Ruddlesden–Popper Zr₂Ba₃O₇ | r2SCAN+rVV10 | magnetic moment 0.00 μ_B/atom
C15 Ni₂Zr (331), no spin | r2SCAN meta-GGA | γ_surf 2.13 J/m²
PdGe [P4/nmm] | r2SCAN meta-GGA | G 46 GPa | Young's modulus 125 GPa
CuCrAs2S6 [C2], (131) surface | r2SCAN+rVV10 (remark: may be polar) | γ_surf 0.30 J/m²
Zr7Ta8WC16 [P-1] | r2SCAN meta-GGA | magnetic moment 0.00 μ_B/atom
Zn₇Ni₅Ho [Imm2] | r2SCAN meta-GGA | enthalpy of formation -0.31 eV atom⁻¹
Zn2SnSe4 [I-4] | r2SCAN meta-GGA | computed energy band gap 1.26 eV
Mg16Cr7N24S [Pm] | HSE06 hybrid DFT (remark: the magnetic order is undecided) | maximum magnetic moment on an individual atom 1.57 μ_B | saturation magnetization 0.17 T | min(E_non-FM) − EFM 2 meV per magnetic atom
Pt2ZnAl [P4/mmm], (102) surface | r2SCAN meta-GGA | electron work function 4.95 eV
strontium germanate (001) [P1̄] | r2SCAN meta-GGA | IP 6.26 eV
orthorhombic lead(II) oxide | optB86b-vdW | volume per atom 19.5 A^3/atom [lab value: volume 19.08 Å³/atom (diffraction)]
V₂ZrSe₄ [C2/m] | r2SCAN+rVV10 | maximum magnetic moment on an individual atom 2.20 μ_B | saturation magnetization 0.00 T | spin polarization ratio at the Fermi energy (absolute value) 0.00 % | min(E_non-FM) − EFM -129 meV per magnetic atom
HfIr2 [Cmmm], (100) surface | r2SCAN meta-GGA | electron work function 4.83 eV
LiCu2As2 [C2/m], (111) surface | r2SCAN meta-GGA | γ_surf 0.53 J/m²
Pt₃Fe₃V₂ [Pmmm] | r2SCAN meta-GGA | G 103 GPa | Young's modulus 261 GPa
ZnY₂BaO₅ [Pnma] | r2SCAN+rVV10 | compression modulus 142 GPa
Al₃₅SiAs₃₆ [P3̄m1] | DFT (PBEsol) | compression modulus 90 GPa
Ag2BeSiSe4 [Pc], (010) surface | r2SCAN meta-GGA | IP 5.99 eV
Pd₆NaSi₄ [P6̄m2] | r2SCAN meta-GGA | enthalpy of formation -0.60 eV atom⁻¹
ordered Hf₀.₇₅Ti₀.₂₅V₂ (201̄) [Cm] | r2SCAN meta-GGA | γ_surf 1.99 J/m²
rock-salt HfB [Fm-3m] | r2SCAN meta-GGA | volume per atom 14.0 A^3/atom
GeSb₂S₄ [R3̄m] | HSE06+D3 | computed energy band gap 0.61 eV
LaLuO2 [R-3m], (10-11) surface | r2SCAN meta-GGA | γ_surf 1.22 J/m²
TiScO [P3m1], no spin | r2SCAN meta-GGA | computed energy band gap 0.00 eV